DFT results

Compound & Space group & System & Functional & Remark & Calculated least direct gap [eV] & experiment \\
\hline
tetragonal Zn$_3$P$_2$ & - & on the r2SCAN structure & HISS & - & 1.51 & band gap 1.5 eV \\
antifluorite Rb$_2$S & Fm$\bar{3}$m, #225 & - & MS2 & - & 2.74 & - \\
K$_3$SmGa$_3$B$_{12}$S$_{12}$I & P6$_3$22, #182 & - & PBE+D3 & 4f levels left out & 2.50 & optical gap 2.35 eV (diffuse reflectance) \\
B1 PbS & - & - & HSE06+D3 & - & 0.64 & smallest direct gap 0.41 eV (rocksalt, 300 K, direct) \\
Sr$_2$Bi$_2$O$_5$ & Pnma, #62 & - & optB88-vdW & - & 2.32 & - \\
orthorhombic Ba2SiO4 & Pnma & on the r2SCAN structure & B3LYP & - & 6.84 & - \\
CuNb$_3$O$_8$ & P2$_1$/c, #14 & on the r2SCAN structure & B3LYP & - & 2.22 & smallest direct gap 1.45 eV (powder, optical absorption edge) \\
Pb$_5$S$_2$I$_6$ & C2/m, #12 & - & DFT-HSE06 & - & 2.55 & optical gap 2.0 eV (single crystal, 298 K, approximate value, reflectance) \\
defect chalcopyrite ZnGa2S4 & I-4 & - & DFT-PBEsol & - & 2.32 & - \\
mixed-valence perovskite CsAuCl$_3$ & - & - & revPBE & - & 1.28 & - \\
NbI$_5$ & P$\bar{1}$, #2 & on the r2SCAN+rVV10 structure & an optimally tuned hybrid with spin-orbit coupling & - & 1.40 & - \\
InGaO$_3$ II & - & on the r2SCAN structure & HISS & - & 4.60 & InGaO3 (β-Ga2O3 type, C2/m): band gap 3.3 eV (approximate) \\
o-SiP & - & on the r2SCAN+rVV10 structure & GLLB-SC & - & 2.25 & band gap 1.71 eV \\
Li2WO3(TeO3) & P21/c & on the r2SCAN structure & CAM-B3LYP & - & 7.97 & - \\
chalcopyrite CuAlS$_2$ & I$\bar{4}$2d, #122 & - & RPBE & - & 1.59 & band gap 3.5 eV (chalcopyrite, 298 K) \\
Ba(IO3)2·H2O & C2/c & - & r²SCAN+D4 & - & 4.28 & - \\
TiS$_3$ & P2$_1$/m, #11 & on the r2SCAN+rVV10 structure & LC-ωPBE & - & 5.81 & band gap 1.3 eV \\
zincblende AlP & - & on the r2SCAN structure & evGW0 & - & 4.59 & smallest direct gap 3.62 eV (zincblende, 298 K) \\
zircon-type YAsO$_4$ & I4$_1$/amd, #141 & - & DFT-HSE06 & - & 6.19 & - \\
carlinite (Tl$_2$S) & - & on the r2SCAN+rVV10 structure & r²SCANh & - & 1.70 & band gap 1.12 eV (anti-CdI2-type superstructure, optical absorption) \\
NaSmP$_2$S$_6$ & P2$_1$/c, #14 & on the r2SCAN structure & G₀W₀@PBE & 4f levels left out & 4.32 & - \\
orthorhombic I & Cmce & - & r²SCAN+rVV10 & - & 1.33 & band gap 1.3 eV \\
InCl3 & C2/m & - & HSEsol & - & 5.24 & - \\
iridarsenite (IrAs$_2$) & - & - & DFT-HSE06 & - & 1.63 & - \\